Simulation summary

optPBE-vdW predicts that ScAgAl in Amm2, #38 has a DOS within ~0.4 eV of E$_{F}$ of 0.716 states/eV per atom.

hybrid DFT (HSE06) gives SrFeCoP$_{2}$ in I$\bar{4}$m2, #119 a V/N of 16.0 A^3/atom.

DFT-PBEsol predicts that luzonite-type In$_{0.25}$Ga$_{0.75}$N has an average lattice thermal conductivity at room temperature of 86.43 W/m-K and a mean phonon thermal conductivity κ$_{ph}$ at room temperature, excluding phonon-isotope scattering of 96.91 W/m-K. As measured, In0.25Ga0.75N (alloy, P63mc) has a thermal conductivity of 2.8 W/(m K) (film, 608 nm, 295 K, time-domain thermoreflectance).

DFT (LDA) predicts that MnRhPtAl in F$\bar{4}$3m, #216 has a V/N of 13.4 A^3/atom.

rVV10 gives ordered SiS$_{0.5}$Se$_{1.5}$ in Cm, #8 an orientationally averaged effective hole mass (harmonic average) of 1.374 m0.

HSE06+D3(BJ) gives 1T-HfS$_{2}$ in P$\bar{3}$m1, #164 (at 1 GPa) a computed energy gap of 1.45 eV. When HfS2 (P-3m1) is measured, the band gap is 1.96 eV (n-type).

DFT (r2SCAN) predicts that ordered AlSe$_{0.5}$S$_{0.5}$ in P2/m, #10 has an orientationally averaged effective hole mass (harmonic average) of 0.647 m0.

DFT (r2SCAN) gives Li2SrSnTe2Se2 in Fmm2 an average bond length from Te to its 3 closest atoms of 2.754 Å.

PET-MAD-S 1.6 (machine-learned potential) gives NiP in Cmcm (on the lattice of MoP) (remark: without LO-TO splitting) a highest optical phonon frequency at Γ of 232 cm⁻¹.

HSE12s gives TiAs in P$\bar{6}$m2, #187 (ε$_{biax}$ = -3% in the (0001) plane) a total magnetic moment per atom of 0.46 Bohr magnetons per atom.

DFT-PBEsol gives CaMg$_{2}$Te$_{3}$ in Immm, #71 a computed energy gap of 1.01 eV.

HISS gives 8H-ZnS (ε$_{biax}$ = -1.2% in the (10$\bar{1}$0) plane) (remark: without LO-TO splitting) a highest optical phonon frequency at Γ of 362 cm⁻¹. Experimentally, unstrained ZnS (F-43m) has a highest zone-centre phonon of 277.5 cm⁻¹ (16 K, Raman scattering).

DFT (r2SCAN) predicts that CaNb$_{2}$O$_{6}$ in C2/m, #12 has an ε$_{s}$ of 15.0. As measured, CaNb2O6 (Pbcn) has a static permittivity of 22.8 (298 K, component 11, at 5-500 kHz).

N12 predicts that NbO in Pm$\bar{3}$m, #221 has a V/N of 12.2 A^3/atom. In the lab, it shows a volume of 12.44 Å³/atom (diffraction).

hybrid DFT (HSE06) predicts that SrHfV$_{2}$O$_{8}$ in P$\bar{3}$m1, #164 has a computed E$_{g}$ (direct) of 4.668 eV.

optPBE-vdW gives Ti6Cd2Cu in Fmmm a V/N of 17.5 A^3/atom.